Crystal & Symmetry & System & Theory & Remark & Result & expt. \\
\hline
Sr$_{2}$ZrTiO$_{6}$ & P4/mmm & - & MACE-MPA-0 (machine-learned potential) & - & cell volume per atom 13 A^3/atom & - \\
SnSi$_{2}$Ge$_{3}$ & Cm & Cm order & GGA-PBEsol & doubtful: it includes the strain energy of another functional's geometry & ΔH$_{f}$ 0.1 eV atom⁻¹ & - \\
HgTaO$_{3}$ & Pm-3m & - & SevenNet-0 (machine-learned potential) & - & frequency of the lowest Γ-point optical mode (negative values denote imaginary frequencies) -112.3 1/cm & - \\
NiN$_{6}$H$_{12}$O$_{4}$ & C2/m & +1.2% uniaxial strain along [010] & r²SCAN+rVV10 & - & cell volume per atom 8 A^3/atom & - \\
Ti2SiGe & P2/m & +1.5% biaxial strain in the (001) plane & PET-OMAD-S (machine-learned potential) & - & elastic strain energy 4.594 meV per atom; ⟨σ$_{∥}$⟩ (tension positive) 3.239 GPa & - \\
NbSnO$_{4}$ & Cmmm & at 3 GPa & r²SCAN+rVV10 & - & density of states within about 0.2 eV of the Fermi energy 0.235 states/eV per atom & - \\
Cr4AlSnC2 & P-6m2 & +1.2% biaxial strain in the (0001) plane & revTPSS & - & density of states within about 0.2 eV of the Fermi energy 0.718 states/eV per atom; spin polarisation in the vicinity of the Fermi level 12.88 %; maximum local spin moment 1.013 Bohr magnetons & - \\
CuInSe$_{2}$ & P3m1 & +2% biaxial strain in the (0001) plane & GGA-PBEsol & without LO-TO splitting & highest Γ-point phonon frequency 220 1/cm & unstrained CuInSe2 (I-42d): highest zone-centre phonon = 212 cm⁻¹ (unpolarised far-infrared reflectivity) \\
Sn$_{4}$PbGe$_{5}$ & R3m & - & MACE-MPA-0 (machine-learned potential) & without LO-TO splitting & highest Γ-point phonon frequency 227 1/cm & - \\
Pt$_{4}$GeSi$_{3}$ & Pm & - & GGA-PBEsol & - & ΔH$_{f}$ -0.7 eV atom⁻¹ & - \\
Pr2O3 & P-3m1 & +0.5% uniaxial strain along [0001] & GGA-PBEsol & - & density of states within about 0.2 eV of the Fermi energy 2.260 states/eV per atom; spin polarisation in the vicinity of the Fermi level 100 %; maximum local spin moment 1.857 Bohr magnetons; elastic strain energy 0.114 meV per atom; axial stress under uniaxial loading (tensile positive) 0.536 GPa & - \\
Ga$_{5}$AlAs$_{6}$ & P3m1 & - & GGA-PBEsol & - & cell volume per atom 23 A^3/atom & - \\
Sn$_{2}$Ge$_{3}$Se$_{2}$Te$_{3}$ & Cm & -1.5% biaxial strain in the (001) plane & PET-OMAD-S (machine-learned potential) & - & cell volume per atom 26 A^3/atom & - \\
HfTa2WC4 & R3m & - & DFT-LDA & - & density of states within about 0.2 eV of the Fermi energy 0.293 states/eV per atom & - \\
Cr$_{2}$Te$_{3}$ & R-3 & - & DFT-LDA & - & magnetic moment per atom 1.2 μ_B/atom & Cr2Te3 (P-31c): net moment = 0.8 μB/atom (from magnetisation measurements) \\
Ti4MoN5 & R-3m & -1% biaxial strain in the (0001) plane & PET-OMat-S (machine-learned potential) & - & cell volume per atom 10 A^3/atom & - \\
NiSb & Fm-3m & - & PET-OMat-S (machine-learned potential) & - & ΔE relative to P63/mmc 272.7 meV per atom & - \\
TaNb$_{3}$CN$_{3}$ & R3m & - & MACE-MPA-0 (machine-learned potential) & without LO-TO splitting & highest Γ-point phonon frequency 565 1/cm & - \\
kesterite Cu$_{2}$ZnSnSe$_{4}$ & I-4 & -2.25% uniaxial strain along [001], other dimensions held & GGA-PBE & - & elastic strain energy 3.162 meV per atom; axial stress under uniaxial loading (tensile positive) -1.771 GPa & - \\
MoSSe & P63mc & - & B3PW91 & - & theoretical E$_{g}$ (direct) 2.578 eV & - \\
Sr2TiSnO6 & Amm2 & - & GGA-PBE & doubtful & electron effective mass 0.48 m₀ & - \\
antifluorite Cu$_{2}$S & - & - & AM05 & - & ΔH$_{f}$ 0.0 eV atom⁻¹ & Cu2S (P21/c): formation enthalpy = -19 kcal/mol (crystalline, from alpha sulfur) \\
BaCaSn2O6 & P4/mmm & - & GGA-PBE & - & cell volume per atom 14 A^3/atom & - \\
PbSnS$_{2}$ & R-3m & - & MACE-MPA-0 (machine-learned potential) & - & cell volume per atom 26 A^3/atom & - \\